Simulation summary

With HSE06@PBE, we obtain for a nanosheet of AlGa$_2$In$_3$Se$_6$ a computed VBM–CBM gap of 2.6 eV.
Calculations on HfWTi2O8 in Cm with MACE-MPA-0 (machine-learned potential) yield an atomic volume of 14 A^3/atom.
In experiments on LaScO3 (Pnma), the band gap is 6.0 eV (onset of optical conductivity). Calculations on LaScO3 in P3m1 with DFT-HSE06 yield a computed VBM–CBM gap of 5.1 eV.
Calculations on Al$_2$Ga$_2$O$_8$Sn in No. 12 with DFT-r2SCAN yield an effective mass of electrons of 0.34 m0.
With PBE0@PBE, we obtain for GaSeTeTl in No. 127 a computed VBM–CBM gap of 1.4 eV.
With DFT-PBE, we obtain for PbSi2 in P3m1 (on the lattice of SnSi2) a mean nearest-neighbour distance of 2.481 Å and a ⟨d$_{NN}$⟩ (Pb site, 4-fold coordination) of 2.602 Å.
Experiment gives unstrained OZn (P63mc) a highest zone-centre phonon of 551.7 cm⁻¹ (single crystal, 10 K, inelastic neutron scattering). With Tersoff (force field), we obtain for zinc blende OZn ((111) biaxial strain, ε = +1%) (remark: without LO-TO splitting) a highest optical phonon frequency at Γ of 654 cm-1.
Calculations on PdNi3 in Pmmm with DFT-PBE yield an atomic volume of 12 A^3/atom.
Calculations on Al$_5$C$_3$N in No. 186 with DFT-PBEsol yield a heat of formation of -0.4 eV per atom.
Experimentally, unstrained MgO5Ti2 (Cmcm) has a volume of 11.37 Å³/atom (diffraction). Calculations on karrooite (MgO$_5$Ti$_2$) ((100) biaxial strain, ε = -2%) with DFT-r2SCAN yield an atomic volume of 11 A^3/atom.
Experiment gives Ti (P63/mmc) a volume of 17.66 Å³/atom (diffraction). Calculations on hcp Ti with AM05 yield an atomic volume of 17 A^3/atom.
Measurements on MgO (Fm-3m) at ambient pressure find a band gap of 7.7 eV (approximate). Calculations on wurtzite MgO in No. 186 (at 3 GPa) with GW (G0W0@PBE) yield a computed min. direct gap of 5.815 eV.
Calculations on Ag$_2$CuMn$_3$ in No. 156 with PET-OMat-S (machine-learned potential) yield an elastic stiffness coefficient c$_{44}$ of 30.21 GPa, a VRH Poisson's ratio of 0.312, a polycrystalline longitudinal elastic wave velocity v$_l$ of 3.979 km s⁻¹, a transverse acoustic velocity v$_T$ in polycrystalline form of 2.079 km s⁻¹ and a Debye temperature derived from elastic moduli of 282.6 K.
With MACE-MPA-0 (machine-learned potential), we obtain for Al3Ge2 in P4/mbm an atomic volume of 18 A^3/atom.
Calculations on Al2PAs in P-4m2 (+1% uniaxial strain along [110]) with DFT-PBE yield a ΔE vs. the undeformed cell of 0.542 meV per atom and a uniaxial tensile stress (negative in compression) of 0.805 GPa.
With PBE+SOC, we obtain for HgSe$_2$Zn in No. 156 (at 1 GPa) an atomic volume of 26 A^3/atom.
Experimentally, Ag3Sb (Pmm2) has a volume of 18.69 Å³/atom (diffraction). With DFT-PBEsol, we obtain for Ag$_3$Sb in No. 25 an atomic volume of 19 A^3/atom.
With DFT-PBEsol, we obtain for C$_2$NbTa in No. 187 ((10$\bar{1}$0) biaxial strain, ε = +0.75%) a DOS(E$_F$) of 0.812 states/eV per atom, an average Fermi velocity of 3.670 10⁵ m/s, a ΔE vs. the undeformed cell of 2.436 meV per atom and an average in-plane stress (tensile positive) of 4.988 GPa.
With SevenNet-0 (machine-learned potential), we obtain for HfO$_4$Zr in No. 65 an atomic volume of 13 A^3/atom.
Calculations on C$_4$GeSn$_5$ in No. 160 with rev-vdW-DF2 yield an electronic density of states near the Fermi level (within about 0.2 eV) of 0.194 states/eV per atom.
With PET-OMat-S+D3(BJ) (machine-learned potential), we obtain for Al$_2$AsSb in No. 160 an elastic stiffness coefficient c$_{44}$ of 28.26 GPa.
With HSE03, we obtain for ScGe2NbO8 in I-4 a computed VBM–CBM gap of 4.2 eV.
Calculations on Cd6ZnSeTe6 in Cm with DFT-r2SCAN yield an atomic volume of 33 A^3/atom.
Calculations on beta-FeP$_4$ in No. 15 ((001) biaxial strain, ε = -3%) with DFT-PBEsol (remark: doubtful) yield a hole effective mass m$_h$* harmonically averaged over directions of 0.748 m0.
Calculations on YGaN2 in P3m1 with DFT-PBEsol yield a lowest optical phonon frequency at Γ (imaginary shown as negative) of 119.1 cm-1.
With DFT (LDA), we obtain for Ga2B2N3As in Pmm2 (at 3 GPa) (remark: doubtful: the gap is so narrow that the bands may be inverted) a hole effective mass m$_h$* harmonically averaged over directions of 1.033 m0.
With DFT-PBE, we obtain for AlAuB$_7$Ru$_3$ in No. 6 ((001) biaxial strain, ε = +1%) an electronic density of states near the Fermi level (within about 0.4 eV) of 0.286 states/eV per atom.
Calculations on ZrWTe8 in P422 with DFT-PBE yield an atomic volume of 31 A^3/atom.
With rSCAN, we obtain for cubic KO$_3$Ta ((001)-plane biaxial strain: +2%, cell clamped out of plane) a ΔE vs. the undeformed cell of 15.59 meV per atom and an average in-plane stress (tensile positive) of 9.725 GPa.
In the lab, unstrained O4TiZr (alloy, Pbcn) shows a band gap of 3.65 eV (diffuse reflectance at room temperature). Calculations on O$_4$TiZr in No. 65 ((001) biaxial strain, ε = -0.5%) with PBEsol+U yield a computed min. direct gap of 2.598 eV.
Calculations on a nanosheet of Hf$_2$S$_4$Se$_3$TeTi$_2$ (uniaxial strain of -0.75% parallel to the shortest primitive vector) with revPBE (remark: doubtful) yield an ionisation energy of 5.3 eV.
With MS2, we obtain for PS$_2$SbTa$_2$ in No. 8 (shear strain of +2.25% between the [010] and [100] directions) an electronic density of states near the Fermi level (within about 0.2 eV) of 0.324 states/eV per atom.